Simulation summary

FePt (iron platinum) (space group No. 129) by hybrid DFT (HSE06) (remark: doubtful: it relaxed to a cell whose proportions differ from the given one's by over 8%; without LO-TO splitting) -> highest optical phonon frequency at Γ 287 cm⁻¹
BaNaMg2In2 (space group No. 164), same cell size and shape as BaCaMg2In2 by DFT (PBEsol) -> room-temperature resistivity 51.9 μΩ·cm
Y2InSbTe6 (space group Cm) by r2SCAN+D3(BJ) -> directionally averaged hole effective mass (harmonic mean) 0.387 m_0
RhSn2 (space group No. 225) by rev-vdW-DF2 -> density of states within about 0.2 eV of the Fermi energy 0.441 states/eV per atom, mean Fermi speed 7.627 10⁵ m/s, G_Hill 27.05 GPa, modulus of elasticity (Hill average) 73.81 GPa, elastic stiffness constant C11 135.7 GPa, elastic stiffness constant C12 67.92 GPa
Al4GeO8 (space group No. 12) by DFT (r2SCAN) -> mean electronic dielectric constant ε_∞ 3.027, orientationally averaged refractive index in the long-wavelength limit 1.740
ZrPtGe (space group No. 216), under an applied pressure of 3 GPa by DFT (PBEsol) -> mean atomic volume 18.8 Å³/atom; vs measured: ZrPtGe (Pnma) at ambient pressure: volume 16.91 Å³/atom (295 K, diffraction)
K2TeBr4 (space group No. 139) by DFT (r2SCAN) -> electron effective mass m* 0.61 m_0
Zr4CN3 (space group No. 139) by PET-OMat-S (machine-learned potential) (remark: without LO-TO splitting) -> highest optical phonon frequency at Γ 549 cm⁻¹
BaCaAu2Ag2 (space group No. 164) by MS-B86bl -> mean atomic volume 26.1 Å³/atom
scheelite-type CaMoO4 (space group I41/a) by DFT (r2SCAN) (remark: doubtful: it includes the strain energy of another functional's geometry) -> heat of formation -2.80 eV per atom; vs measured: formation enthalpy -1541.4 kJ/mol (single crystal, 298 K)
PbSi9 (space group No. 44) by AM05 (remark: doubtful: it includes the strain energy of another functional's geometry) -> heat of formation 0.12 eV per atom
C11b Cr2Al (space group I4/mmm) by DFT-LDA -> heat of formation -0.15 eV per atom; vs measured: formation enthalpy -32.7 kJ/mol (C11)
La2Ag2Al (space group No. 71), same cell size and shape as Ca2Ag2Al by hybrid DFT (HSE06) -> calculated band gap 0.00 eV
zircon-type scandium vanadate (space group No. 141), under an applied pressure of 6 GPa by DFT (r2SCAN) -> lowest q = 0 optical phonon frequency ν_opt (minus sign if imaginary) 68.48 cm⁻¹
La3Te2S (space group P-3m1), at 2 GPa by DFT (PBEsol) -> room-temperature resistivity 31.6 μΩ·cm
Ta2Si (ditantalum silicide) (space group No. 164) by HISS -> calculated band gap 0.00 eV; vs measured: Ta2Si (I4/mcm): band gap 0 eV (metallic, no gap)
Sc2RhZn (space group No. 225) by DFT (PBEsol) -> lowest q = 0 optical phonon frequency ν_opt (minus sign if imaginary) 90.38 cm⁻¹
HfVCS (space group No. 187) by PET-MAD-S 1.6 (machine-learned potential) -> elastic stiffness constant C44 131.0 GPa, Poisson's ratio (Voigt–Reuss–Hill average) 0.244, longitudinal wave velocity of the polycrystalline aggregate 6.094 km/s, polycrystalline transverse sound velocity 3.548 km/s, elastic Debye temperature θ_D 496.3 K
Cd2AlBiO6 (space group R3) by DFT (PBEsol) -> elastic Debye temperature θ_D 437.9 K
MgHg4SeTe4 (space group No. 44) by DFT (PBEsol) -> heat of formation -0.28 eV per atom
HfAlC2 (space group No. 123) by DFT (r2SCAN) -> ab-plane ρ × λ 9.784 10⁻¹⁶ Ω m², product of resistivity and electron mean free path along the c direction 5.781 10⁻¹⁶ Ω m²
2H-tungsten disulfide (space group No. 194) by r2SCAN+D3(BJ) -> lowest q = 0 optical phonon frequency ν_opt (minus sign if imaginary) 25.78 cm⁻¹
Ca2Ta2O7 (space group Fd-3m) by WC+SOC -> calculated band gap 2.30 eV
layered lithium manganese(III) oxide by MACE-MPA-0 (machine-learned potential) (remark: not the ground state) -> mean atomic volume 9.8 Å³/atom; vs measured: LiMnO2 (Pmmn): volume 9.23 Å³/atom (diffraction)
LaMgAg2In2 (space group P-3m1) by hybrid DFT (HSE06) -> calculated band gap 0.00 eV
rock-salt sodium hydride by DFT (PBEsol) -> lattice parameter a 4.795 angstrom, crystal density 1.446 g/cm³, avg. NN distance r_NN 2.397 angstrom, average bond length from Na to its 6 closest atoms 2.397 angstrom; vs measured: a = 4.88 Å (rock salt, X-ray diffraction), density 1.396 g/cm³ (rock-salt)
In2AlGaSbAs3 (space group No. 8) by hybrid DFT (HSE06) (remark: without LO-TO splitting) -> highest optical phonon frequency at Γ 334 cm⁻¹
TiFeIrIn (space group No. 216) by PET-OMat-S (machine-learned potential) -> longitudinal wave velocity of the polycrystalline aggregate 4.828 km/s, polycrystalline transverse sound velocity 2.556 km/s, elastic Debye temperature θ_D 343.8 K
KAg2VO4 (space group I-42m) by r2SCAN+rVV10 (remark: doubtful: it relaxed to a cell whose proportions differ from the given one's by over 8%) -> heat of formation -1.66 eV per atom
wolframite-type magnesium tungstate, (001) in-plane biaxial strain of +1.6%, no out-of-plane cell relaxation by DFT (r2SCAN) -> avg. NN distance r_NN 1.879 angstrom, shortest bond length from Mg to its first coordination sphere 2.082 angstrom, maximum first-shell Mg–neighbour separation r_max 2.218 angstrom
scheelite hafnium germanate, +2.4% biaxial strain parallel to (001) by DFT (r2SCAN) -> mean atomic volume 10.6 Å³/atom; vs measured: unstrained HfGeO4 (I41/a): volume 10.34 Å³/atom (diffraction)
PdAg3 (space group No. 139) by hybrid DFT (HSE06) -> lowest q = 0 optical phonon frequency ν_opt (minus sign if imaginary) 114.6 cm⁻¹